Calculated properties

- Sn4Cd5PbSe2Te8 (Amm2): DFT (PBEsol) calculated E_gap 0.00 eV
- (100) PtIr2Fe surface (I-4m2), 7.6 Å thin film: DFT (PBEsol) calculated E_gap 0.00 eV
- Au4LiNa3Br8 (R-3m): HSE06 hybrid DFT calculated E_gap 4.06 eV
- CsBeBr3 (Cmc21): TM calculated E_gap 4.72 eV
- (101) Al4CuMo surface (P4/mmm), 10.1 Å thin film: DFT (PBEsol) calculated E_gap 0.00 eV
- (100) Sn2AuLa5 surface (Pbam), 12.1 Å thin film: HSE06 hybrid DFT calculated E_gap 0.00 eV
- (11-20) In3CuAg4 surface (P3m1), 6.1 Å thin film: DFT (PBEsol) calculated E_gap 0.00 eV
- (100) GaAg3Pd4 surface (I4/mmm), 4.2 Å thin film: HSE06 hybrid DFT calculated E_gap 0.00 eV
- SrHN (I4mm): GLLB-SC calculated E_gap 4.13 eV
- Ni2PtCo2, (110)-oriented film, ca. 7 Å thick, in the ordered crystal's own setting, outermost Pt sites occupied by Mn: DFT (PBEsol) calculated E_gap 0.00 eV
- (001) CaC2-type YC2 surface, 6.1 Å thin film: HSE06 hybrid DFT calculated E_gap 0.00 eV [lab value: bulk YC2 (I4/mmm): band gap 0 eV (a metal, no gap)]
- PdPtSc2, (110)-oriented film, ~9 Å thick: HSE06 hybrid DFT calculated E_gap 0.00 eV
- (110) Al2Fe3B2 surface (Cmmm), 11.4 Å thin film: HISS calculated E_gap 0.00 eV
- (100) BiInO4 surface (Cmmm), 10.2 Å thin film: DFT (PBEsol) calculated E_gap 0.00 eV
- Nb2Mg2O7 (C2/m): N12-SX calculated E_gap 5.29 eV
- GaPrMg (P-62m): r2SCAN meta-GGA calculated E_gap 0.00 eV